Computed values

| formula | symmetry | method | remark | result | measured |
|---|---|---|---|---|---|
| V2Pt3 | Cmcm | r2SCAN+D4 | - | ρ 15.92 g/cc | - |
| hexagonal Au1 Bi1 Sr1 | P6$_3$mc | DFT-r2SCAN | - | ρ 8.90 g/cc; formation energy ΔE$_{cp}$ relative to the most competing phases 24 meV per atom; cohesive energy 3.32 eV atom⁻¹ | - |
| Ce2AsO2 | P63/mmc | DFT-r2SCAN | - | volume 19 Å^3/atom | - |
| IrSbP | P21/c | r2SCAN+rVV10 | - | net spin moment 0.0 μ_B/atom | - |
| orthorhombic Cs2 Mo1 O4 | Cmcm | DFT-PBE | - | ΔH$_f$ -2.1 eV atom⁻¹ | Cs2 Mo1 O4 (Pnma): formation enthalpy -1514.6 kJ/mol, or -2.2425 eV/atom |
| monoclinic Mn1 O6 Pb1 Si2 | C2 | r2SCAN+U | - | formation energy ΔE$_{cp}$ relative to the most competing phases 89 meV per atom | - |
| trigonal As1 H6 Li1 O6 | P31c | DFT-PBEsol | - | net spin moment 0.0 μ_B/atom | - |
| LaCu3V4O12 | Im-3 | DFT-r2SCAN | - | volume 10 Å^3/atom | - |
| ZnAlO(PO4) | C2/m | DFT-r2SCAN | - | theoretical electronic band gap 4.8 eV | - |
| LiCuAl2Se4 | I-4 | r2SCAN+rVV10 | - | ρ 4.16 g/cc; formation energy ΔE$_{cp}$ relative to the most competing phases 6 meV per atom; cohesive energy 3.99 eV atom⁻¹ | - |
| tetragonal Mo1 S1 Ta1 | P4/nmm | r2SCAN+rVV10 | - | ΔH$_f$ -0.6 eV atom⁻¹ | - |
| CoF2 | P-3m1 | r2SCAN+rVV10 | - | maximum on-site magnetic moment 2.61 Bohr magnetons; μ$_{0M}$ 0.52 T; E(lowest non-FM order) − E(FM) -18 meV per magnetic atom | CoF2 (P42/mnm): ordered moment 2.57 μB (for Co, at a low temperature) |
| monoclinic Mn1 Se1 | Cm | r2SCAN+rVV10 | - | maximum on-site magnetic moment 4.25 Bohr magnetons; μ$_{0M}$ 0.00 T; E(lowest non-FM order) − E(FM) -155 meV per magnetic atom | - |
| monoclinic Fe1 Li2 S2 | Pc | DFT-r2SCAN | - | ρ 2.55 g/cc; formation energy ΔE$_{cp}$ relative to the most competing phases 58 meV per atom; cohesive energy 3.81 eV atom⁻¹ | - |
| monoclinic Co3 Ni2 Pt1 | C2/m | DFT-r2SCAN | - | ΔH$_f$ 0.0 eV atom⁻¹ | - |
| tetragonal Ni2 P2 Y1 | I4/mmm | DFT-r2SCAN | - | compression modulus 156 GPa | - |
| orthorhombic C3 Ge4 Mn6 Th4 | Pmmm | DFT-r2SCAN | - | ρ 8.69 g/cc; formation energy ΔE$_{cp}$ relative to the most competing phases 68 meV per atom; cohesive energy 5.27 eV atom⁻¹; total DOS at the Fermi energy 0.30 per eV per atom | - |
| triclinic Co3 Mn3 O12 W2 | P1 | r2SCAN+U | the magnetic order is undecided | net spin moment 0.6 μ_B/atom | - |
| Na2CeAs2 | P-3m1 | r2SCAN+rVV10 | - | net spin moment 0.0 μ_B/atom | - |
| triclinic Co1 F2 Na5 O4 | P-1 | DFT-HSE06 | - | net spin moment 0.0 μ_B/atom | - |
| Na2Fe2MoO5 | P-1 | r2SCAN+U | - | net spin moment 0.9 μ_B/atom | - |
| hexagonal Cs1 Pd3 Tl5 | P6/mmm | DFT-r2SCAN | - | ρ 9.17 g/cc; cohesive energy 2.82 eV atom⁻¹; total DOS at the Fermi energy 0.46 per eV per atom | - |
| orthorhombic Au1 C1 O3 Rb1 | Cmmm | HSE06+D3 | - | theoretical smallest direct gap 1.82 eV; ρ 5.97 g/cc; formation energy ΔE$_{cp}$ relative to the most competing phases 39 meV per atom | - |
| cubic Cr1 Li1 Se2 | Fd-3m | DFT-r2SCAN | - | net spin moment 0.8 μ_B/atom | - |